Computed values

Within GGA-PBEsol, FeSi<sub>2</sub> (iron silicide) [Cmce] (+3% (100) biaxial strain, out-of-plane dimension fixed) is found to have a hole conductivity effective mass (directional harmonic mean) of 0.251 m_0, an energy relative to the unstrained structure of 32.79 meV atom⁻¹ and a half-trace of the in-plane stress tensor (compression negative) of 13.37 GPa. Measurements on unstrained FeSi2 (Cmce) find a hole mass of 0.9 m_e (multi-band fit to Udono's measured conductivity).